Calculated properties

Formula & Space group & System & Functional & Remark & Result & observed \\
\hline
CoNi$_4$Pd$_3$ & Cmmm, no. 65 & - & RPA@PBEsol & doubtful: it includes the strain energy of another functional's geometry & heat of formation -0.03 eV per atom & - \\
InAlSbAs & Pmm2, no. 25 & - & r2SCAN & - & density ρ 4.890 g/cm^3; nearest-neighbor distance averaged over all atoms 2.590 angstrom; length of lattice vector a 4.305 angstrom; unit-cell edge length b 4.352 angstrom; c 6.135 angstrom; Sb-site bond length averaged over the 4 nearest neighbours 2.720 angstrom & - \\
CrAuTe$_4$ & P2/m, no. 10 & - & r2SCAN & doubtful: it includes the strain energy of another functional's geometry & heat of formation -0.23 eV per atom & - \\
Nb5Ag2 & I4/mmm & +2.4% biaxial strain in the (110) plane & r2SCAN & - & strain perpendicular to the (110) plane -2.604 % & - \\
C10H10Fe & P21/c & - & HSEsol & - & calculated E$_g$ 4.82 eV & - \\
Ti$_2$FeIr$_2$CuGa$_2$ & P$\bar{4}$m2, no. 115 & biaxially strained by -0.5% in the (001) plane & MACE-MPA-0 (machine-learned potential) & - & cell volume per atom 13.7 Å³ per atom & - \\
TaTiCo$_3$Cu & R3m, no. 160 & ε_[0001] = +0.8%, uniaxial & HISS+SOC & - & calculated E$_g$ 0.00 eV & - \\
Rb$_2$MgCl$_2$Br$_2$ & I4/mmm, no. 139 & - & r2SCAN & - & lowest zone-center optical phonon frequency (negative if imaginary) 50.01 1/cm & - \\
ScGaAl$_2$O$_6$ & P$\bar{3}$m1, no. 164 & ε_[0001] = +3%, uniaxial & PET-OMat-S (machine-learned potential) & - & strain-induced change in total energy 7.412 meV/atom; uniaxial tensile stress (negative in compression) 7.582 GPa & - \\
Nb4PbC2 & R-3m & - & PET-MAD-S 1.6 (machine-learned potential) & - & heat of formation -0.45 eV per atom & - \\
Li$_2$MgSnSe$_4$ & I$\bar{4}$, no. 82 & - & LDA & - & harmonic average of the effective mass of holes over crystal directions 0.489 m0 & - \\
Y$_3$Rh$_2$ZnIn$_3$ & P$\bar{6}$2m, no. 189 & - & PBEsol+DMFT & - & maximum dynamically screened moment of a d shell in the paramagnetic state 0.000 Bohr magnetons; largest equal-time local magnetic moment of any d shell 1.172 Bohr magnetons; ratio of the quasiparticle effective mass to the band mass 1.026 & - \\
ε-FeSi & - & biaxially strained by -1.5% in the (110) plane & r2SCAN & - & cell volume per atom 10.5 Å³ per atom & - \\
O1-NiO$_2$ & - & ε_[0001] = -3%, uniaxial & optB86b-vdW & doubtful: it relaxed to a cell whose proportions differ from the given one's by over 8% & cell volume per atom 9.5 Å³ per atom & - \\
Hg4SSe2Te & R3m & - & Stillinger-Weber (force field) & - & compression modulus 51 GPa & - \\
ZrSe$_2$ & R$\bar{3}$m, no. 166 & fixed ZrS$_2$ cell & r²SCAN+D3(BJ) & - & mean density of states in a window of roughly ±0.2 eV centred on E$_F$ 0.056 states/eV per atom & - \\
Li$_9$BiSb$_2$ & Immm, no. 71 & - & HSE06 & - & first-shell Li bond distance (max.) 3.356 angstrom & - \\
CaLaPTe & R3m, no. 160 & - & PBEsol & - & heat of formation -1.56 eV per atom & - \\
B$_2$AsP & P$\bar{4}$m2, no. 115 & - & GFN1-xTB (tight binding) & - & effective mass of electrons 0.37 m0 & - \\
MgCd$_3$Se$_3$Te & Amm2, no. 38 & - & BLYP & - & harmonic average of the effective mass of holes over crystal directions 0.200 m0 & - \\
K2PdHg2Cl8 & C2/m & -1.5% biaxial strain in the (100) plane & GLLB-SC & - & harmonic average of the effective mass of holes over crystal directions 2.681 m0 & - \\
Pt$_7$NiGe$_4$ & C2/m, no. 12 & - & optB88-vdW & - & mean density of states in a window of roughly ±0.4 eV centred on E$_F$ 0.351 states/eV per atom & - \\
C$_4$H$_8$N$_2$O$_2$Se & P$\bar{1}$, no. 2 & P = 4.5 GPa & rVV10 & doubtful: the cell isn't fully relaxed & cell volume per atom 8.2 Å³ per atom & - \\
Rb$_2$InBiCl$_6$ & R3, no. 146 & - & MACE-MPA-0 (machine-learned potential) & - & compression modulus 15 GPa & - \\
Cu$_2$GeTe$_3$ & Imm2, no. 44 & - & HSE06 & - & calculated E$_g$ 0.00 eV & - \\
Pb2ZrHfO6 & P4mm & - & MACE-MPA-0 (machine-learned potential) & - & heat of formation -2.65 eV per atom & - \\
Cs2TlCl3 & Immm & on the lattice of Cs2TlBr3 & HSE06 & - & calculated E$_g$ 5.07 eV & - \\
Ag$_5$Cu & P4/mmm, no. 123 & - & r2SCAN & - & compression modulus 110 GPa & - \\
SnSi$_4$O$_9$ & C2, no. 5 & P = 6 GPa & r²SCAN+rVV10 & - & cell volume per atom 10.6 Å³ per atom & - \\
wurtzite CdTe & P63mc & -1.6% biaxial strain in the (10-10) plane & B3LYP & - & calculated direct band gap 1.689 eV & CdTe (P63mc): band gap 1.47 eV (film, UV-Vis absorption) \\
epsilon1-Cu3Ge & Pmmn & +1% biaxial strain in the (001) plane & PBEsol & - & cell volume per atom 12.4 Å³ per atom & - \\
Ge2SeTe & - & sheet, +1.5% biaxial strain in its plane & r2SCAN & doubtful: it relaxed to a cell whose proportions differ from the given one's by over 8% & strain-induced change in total energy 2.427 meV/atom; mean normal membrane stress (tension positive) 0.662 N/m & - \\